Computed values

CuIrNi (space group I4mm, No. 107), at 3 GPa / LDA / density of electronic states g(E) within roughly 0.2 eV on either side of the Fermi level: 1.321 states/eV per atom / mean magnitude of the group velocity on the Fermi surface: 2.632 10⁵ m/s
NbZrHf2N4 (space group P2/m, No. 10), +2.4% biaxial strain in the (001) plane / SevenNet-0 (machine-learned potential) / strain-induced change in total energy: 10.44 meV atom⁻¹ / direction-averaged in-plane stress σ_ip (positive for tension): 5.821 GPa
tetragonal PbO / PBEsol+D3(BJ) / frequency of the lowest Γ-point optical mode (negative values denote imaginary frequencies): 87.97 cm^-1
Hg2Cd5SeTe6 (space group Imm2, No. 44), +2% biaxial strain in the (001) plane / r²SCAN / strain-induced change in total energy: 3.233 meV atom⁻¹ / direction-averaged in-plane stress σ_ip (positive for tension): 0.740 GPa
Cd3F2Br2Cl2 (space group Fmmm), +0.5% uniaxial strain along [001] / LDA (remark: doubtful) / reciprocal of the direction-averaged inverse hole effective mass: 0.678 m_0
ReCoCa2O6 (space group I4/m, No. 87) / PBE+U (remark: doubtful) / magnetization M: 0.20 μ_B/atom
In4N3As (space group Amm2, No. 38) / PBE / density ρ: 6.269 g cm⁻³ / nearest-neighbor distance averaged over all atoms: 2.259 Å / cell length a: 3.705 Å / lattice constant b: 7.622 Å / cell length c: 10.81 Å / average distance from the N site to its 4 nearest neighbors: 2.253 Å
ordered In0.5Ga0.5Se (space group R3m, No. 160), +1% biaxial strain in the (0001) plane / r²SCAN+D3(BJ) / theoretical minimum direct energy gap: 0.542 eV
2H-ZnS, -0.8% biaxial strain in the (0001) plane / PBEsol / cell volume per atom: 19.0 Å3/atom; vs observed: unstrained ZnS (P63mc): volume 19.81 Å³/atom (diffraction)
NiCu2Co (space group Cm, No. 8) / PBE / magnetization M: 0.51 μ_B/atom
Na4CuPdF8 (space group P-1), +0.8% biaxial strain in the (100) plane / PBEsol / magnetization M: 0.07 μ_B/atom
MgO / PBEsol / theoretical minimum direct energy gap: 4.652 eV; vs observed: band gap 7.5 eV (cubic)
ZrSrO3 (space group R3m, No. 160) / AM05 / theoretical minimum direct energy gap: 3.699 eV
Al2CuRh (space group P4/mmm, No. 123) / PET-OMAD-S (machine-learned potential) / cell volume per atom: 13.0 Å3/atom
hexagonal diamond Sn (space group P6_3/mmc, No. 194) / PBEsol (remark: without LO-TO splitting) / ω_max(Γ): 189 cm^-1; vs observed: Sn (beta-Sn, body-centred tetragonal, I41/amd): highest zone-centre phonon 125.1 cm⁻¹ (300 K, Raman scattering)
VBe3O4 (space group Pm-3m, No. 221) / PBEsol / bulk modulus: 227 GPa